Computed values

[rev-vdW-DF2] rhombohedral graphite (C) (space group R-3m), +2% uniaxial strain along [0001], other dimensions held: reflectance at 589 nm = 27.76 %, refractive index at 589 nm = 2.557, extinction coefficient at 589 nm = 1.227, refractive index at 193 nm = 0.945, extinction coefficient at 193 nm = 0.415; vs experiment: unstrained C (phase not stated): refractive index 2.419
[PBEsol+SOC] cubic NbMoRuNi (space group F-43m): calculated band gap = 0.00 eV
[HSE06] orthorhombic FrCsMnF5 (space group Pmmm), at the lattice parameters of FrRbMnF5: net magnetic moment = 0.00 μB/atom
[PBEsol] tetragonal KScTe4 (space group P4/nbm): elastic constant C33 = 38.33 GPa, elastic constant C44 = 11.93 GPa, Poisson's ratio (Hill average) = 0.262, longitudinal speed of sound in a polycrystal = 3.280 km/s, transverse speed of sound in a polycrystal = 1.864 km/s, elastic Debye temperature = 196.3 K
[HSE06] cubic Ir7Ga (space group Fm-3m): volume = 14.0 Å³/atom
[HISS+SOC] ZrAgGa (space group P63/mmc), on the lattice of ZrCuGa: calculated band gap = 0.00 eV
[PBEsol] tetragonal Cd3W2N6 (space group I4/mmm): density of states within about 0.4 eV of the Fermi level = 0.144 states/eV per atom
[r2SCAN] triclinic Cs2SnO2 (space group P-1): volume = 28.4 Å³/atom
[SOGGA] tetragonal Ag2AuAl (space group P4/mmm): density of states within about 0.2 eV of the Fermi level = 0.286 states/eV per atom, mean Fermi velocity = 9.318 10⁵ m/s, shear modulus (Hill average) = 34.48 GPa, Young's modulus (Hill average) = 95.29 GPa, elastic constant C11 = 191.3 GPa, elastic constant C12 = 91.73 GPa
[rVV10] monoclinic C6I6 (space group P2_1/c), -0.75% (001) biaxial strain: hole mass (harmonic mean over directions) = 1.205 m_e, energy relative to the unstrained cell = 0.329 meV/atom, mean in-plane stress, positive in tension = -0.286 GPa
[LDA] orthorhombic SnGeCSi5 (space group P222): density of states within about 0.2 eV of the Fermi level = 0.129 states/eV per atom
[SevenNet-l3i5 (machine-learned potential)] tetragonal BaNiPdP4 (space group I-4m2): lowest optical phonon at the zone centre (negative if imaginary) = 69.60 cm⁻¹
[r2SCAN] trigonal SrAlGeH (space group P3m1) (remark: without LO-TO splitting): highest zone-center phonon frequency = 1307 cm-1; vs experiment: highest zone-centre phonon 1250 cm⁻¹ (powder, infrared and inelastic neutron scattering)
[HSE06] cubic UIrSb (space group F-43m): density of states within about 0.2 eV of the Fermi level = 1.315 states/eV per atom, spin polarisation near the Fermi level = 99.29 %, largest spin moment on one atom = 1.964 μB
[rSCAN] orthorhombic Mg2C3 (space group Pnnm), +2% (001) biaxial strain: energy relative to the unstrained cell = 6.209 meV/atom, mean in-plane stress, positive in tension = 4.258 GPa
[rev-vdW-DF2] PS3F (space group Pc): volume = 22.6 Å³/atom
[PBEsol] orthorhombic GdPdAl (space group Pnma): density of states within about 0.4 eV of the Fermi level = 0.775 states/eV per atom, spin polarisation near the Fermi level = -22.84 %, shear modulus (Hill average) = 33.92 GPa, Young's modulus (Hill average) = 91.47 GPa, largest spin moment on one atom = 7.000 μB, Poisson's ratio (Hill average) = 0.348
[r2SCAN] CeCu2Si2 (space group I4/mmm), at 12 GPa (remark: without LO-TO splitting): highest zone-center phonon frequency = 491 cm-1
[PBEsol] orthorhombic Pd3Te2 (space group Cmcm): density of states within about 0.2 eV of the Fermi level = 0.558 states/eV per atom
[rVV10] IrSnS4 (space group P2/m): density of states within about 0.2 eV of the Fermi level = 0.505 states/eV per atom
[HSE03] Y2Si2S7 (space group C2/m): calculated smallest direct gap = 2.733 eV
[OFR2] FeSi2 (space group Fm-3m): formation energy = -0.22 eV/atom; vs experiment: FeSi2 (Cmce): formation enthalpy -81.17 kJ/mol
[PET-MAD-S 1.6 (machine-learned potential)] Al2W5 (space group R-3m) (remark: without LO-TO splitting): highest zone-center phonon frequency = 321 cm-1
[PBEsol] BeCN2 (space group I-42d): volume = 9.3 Å³/atom